Formula  Symmetry  System  lab value  Method  Remark  Result
tetragonal Pd₂NiRu₅  I4/mmm, no. 139  -  -  GGA-PBEsol  -  lowest ω_opt(Γ) (< 0 if imaginary) 92.25 cm-1
tetragonal MgTaPt₂  P4/mmm, no. 123  -  -  GGA-PBEsol  -  lowest ω_opt(Γ) (< 0 if imaginary) 90.61 cm-1; ab-plane electron-phonon resistivity at 300 K 10.13 micro-ohm cm; c-axis electron-phonon resistivity at 300 K 7.272 micro-ohm cm; EPC constant λ 0.248; electron mean free path λ (300 K) 17.13 nm
rhombohedral V₂ZnN  R3̄m, no. 166  -  -  GGA-PBEsol  without LO-TO splitting  top zone-centre optical mode 668 cm-1
hexagonal LuAuGe  P6₃mc, no. 186  uniaxially strained by -2% along [11̄00]  -  r²SCAN  doubtful: the average over energy may be far from the value at the Fermi level itself, and can even change the other way  density of states N(E) averaged over approximately EF ± 0.2 eV 0.162 states/eV per atom
HfGeO4  I-4m2  -  -  r²SCAN  -  calculated lowest direct bandgap 4.083 eV
Cd2Zn3Se2Te3  R3m  -  -  Stillinger-Weber (force field)  without LO-TO splitting  top zone-centre optical mode 300 cm-1
tetragonal B₄CO₄  I4̄, no. 82  -  -  TASK  -  mh* (harmonic average over directions) 1.988 m_0
La2AgCuSi2  P-6m2  -  -  WC  -  density of states N(E) averaged over approximately EF ± 0.2 eV 0.425 states/eV per atom
Mg3RhCu2  P4/mmm  -  -  PET-OMAD-S (machine-learned potential)  without LO-TO splitting  top zone-centre optical mode 317 cm-1
AgPt  P4/nmm  on the lattice of RuPt  -  SOGGA  doubtful  free-carrier plasma energy in the c direction 4.795 eV
hexagonal Ti₄AlO₂S  P6̄m2, no. 187  -  -  r²SCAN  -  E_form -1.76 eV atom⁻¹
tetragonal WNi₃Zn₂  P4/mmm, no. 123  -  -  r²SCAN  -  density of states N(E) averaged over approximately EF ± 0.2 eV 0.514 states/eV per atom
trigonal Mg₂Cd₄S₃Se₃  P3m1, no. 156  (0001) plane strained biaxially by -1%  -  r2SCAN+D3(BJ)-ATM  -  calculated lowest direct bandgap 1.550 eV
tetragonal MgWPt₂  P4/mmm, no. 123  -  -  HSE  -  calculated electronic band gap 0.00 eV
monoclinic Mg₆SSe₅  C2/m, no. 12  -  -  PET-OMAD-S (machine-learned potential)  -  isotropic shear modulus μ (Hill approximation) 43.38 GPa; Hill Young's modulus EH 106.5 GPa; isotropic Poisson ratio (VRH) 0.227; longitudinal sound velocity vl (polycrystalline) 5.530 km/s; transverse sound velocity vt of the polycrystalline aggregate 3.286 km/s; Debye temperature derived from elastic moduli 400.9 K
TiO  P-62m  +1.5% biaxial strain in the (0001) plane  -  PBEsol+DMFT  -  largest persistent d-electron local moment in the paramagnet 0.059 μB; maximum equal-time d-shell moment 1.477 μB; quasiparticle mass renormalization 1.226
orthorhombic MgHgZn₂O₄  Pmm2, no. 25  -  -  SCAN  doubtful: it includes the strain energy of another functional's geometry  E_form -1.60 eV atom⁻¹
Tl2MnCl5Br  I4mm  -  -  r²SCAN  without LO-TO splitting  top zone-centre optical mode 343 cm-1
Ti2CO  R3m  -  -  GGA-PBEsol  without LO-TO splitting  top zone-centre optical mode 714 cm-1
trigonal Sc₃Zn₂Ga  P3̄m1, no. 164  -  -  DFT-LDA  doubtful: it includes the strain energy of another functional's geometry  E_form -0.49 eV atom⁻¹
4H-GaSe  -  uniaxially strained by +2% along [11̄00]  -  PET-OMat-S+D3(BJ) (machine-learned potential)  -  lowest ω_opt(Γ) (< 0 if imaginary) 12.20 cm-1
Al4Sb3As  R-3m  -  -  r2SCAN+rVV10  -  density of states N(E) averaged over approximately EF ± 0.2 eV 0.395 states/eV per atom
rhombohedral Ba₂SrMn₂O₈  R3̄m, no. 166  -  -  optB88-vdW  -  magnetic moment 0.31 μB/atom
cubic WCu₃  Pm3̄m, no. 221  -  -  AM05  -  volume per atom 12.7 Å³ per atom
orthorhombic GaAl₂N₃  Imm2, no. 44  (001) plane strained biaxially by -2%  GaAl2N3 (alloy, P63mc): band gap 4.87 eV (film, optical transmittance and reflectance)  WC  -  calculated electronic band gap 3.11 eV
orthorhombic V₂GeSi₃  Amm2, no. 38  -  -  GGA-PBEsol  -  electrical resistivity at 300 K 11.5 micro-ohm cm
tetragonal Li₂RaGeSe₄  I4̄2m, no. 121  +1.6% biaxial strain in (001), no Poisson relaxation  -  GGA-PBEsol  without LO-TO splitting  top zone-centre optical mode 280 cm-1
monoclinic WMo₂STe₃Se₂  Cm, no. 8  (001) plane strained biaxially by +3%  -  DFT-LDA  -  calculated lowest direct bandgap 1.107 eV
CrIr2Zn  Cmmm  -  -  LAK  -  density of states N(E) averaged over approximately EF ± 0.4 eV 0.673 states/eV per atom
orthorhombic NiCuGe  Amm2, no. 38  -  -  r²SCAN  -  calculated electronic band gap 0.00 eV
monoclinic SnPbGe₃Si₃  Pm, no. 6  (001) plane strained biaxially by +1%  -  r²SCAN  -  volume per atom 25.3 Å³ per atom
orthorhombic CaO₄Br₂  Ccce, no. 68  -  -  r2SCAN+D3(BJ)  without LO-TO splitting  top zone-centre optical mode 753 cm-1